With rev-vdW-DF2, we obtain for rock-salt TaC [Fm-3m] an atomic volume of 11.0 Å³/atom. In experiments on TaC (Fm-3m), the volume is 11.04 Å³/atom (diffraction).
Calculations on ZnAg2GeSe3Te [Amm2] with DFT (r2SCAN) yield an atomic volume of 26.4 Å³/atom.
With DFT (r2SCAN), we obtain for Mg3S2Te [P63mc] an atomic volume of 25.9 Å³/atom.
With HISS+SOC, we obtain for InNi2PdSb [P3m1] (+1% biaxial strain in the (0001) plane) an atomic volume of 16.3 Å³/atom.
Calculations on HgZnMg4As4 [P3m1] (-3% uniaxial strain along [0001]) with DFT-LDA yield an atomic volume of 19.7 Å³/atom.
Calculations on Pb5Au2 [R-3m] with MACE-MPA-0 (machine-learned potential) yield an atomic volume of 30.2 Å³/atom.
With hybrid DFT (HSE06), we obtain for hcp Fe (+2% uniaxial strain along [1-100]) an atomic volume of 9.7 Å³/atom. As measured, unstrained Fe (Im-3m) has a volume of 11.64 Å³/atom (10 K, diffraction).
With DFT (PBEsol), we obtain for Mo5S6 [P-31c] an atomic volume of 14.9 Å³/atom.